Computed values

Pt2RhB in Pmmn by DFT (PBEsol) -> DOS near EF (about ±0.2 eV) 0.680 states/eV per atom, Hill-averaged shear modulus GH 54.07 GPa, isotropic Young's modulus in the Voigt–Reuss–Hill (VRH) scheme 151.4 GPa, Voigt-Reuss-Hill Poisson ratio ν_VRH 0.400, longitudinal acoustic velocity (polycrystalline average) 4.458 km s⁻¹, shear sound speed (polycrystalline) 1.819 km s⁻¹
Ga6InAs7 in R3 by hybrid DFT (HSE06) -> theoretical largest spacing between adjacent energy levels near the Fermi level 1.173 eV, theoretical gap between the highest occupied and lowest unoccupied levels 1.173 eV
In2AsSb in Pmc21, (110) surface, 7.7 Å film by DFT (r2SCAN) -> theoretical band gap 1.08 eV [measured: InAs0.50Sb0.50 (alloy, zinc blende, F-43m): band gap 0.11 eV (film, 5 K, magneto-infrared transmission)]
Mg4RhAu2Ag in R-3m, (11-20) surface, 11.3 Å film by DFT (r2SCAN) -> surface formation energy 1.07 J m⁻²